{"formula": "Zn2CrN3", "sg": "Cmc2_1", "xc": "r2SCAN meta-GGA", "volume [Å³ per atom]": 11.3}
{"formula": "MgAl2O4 spinel", "expt.": "volume 9.87 Å³/atom (diffraction)", "xc": "r2SCAN meta-GGA", "volume [Å³ per atom]": 9.4}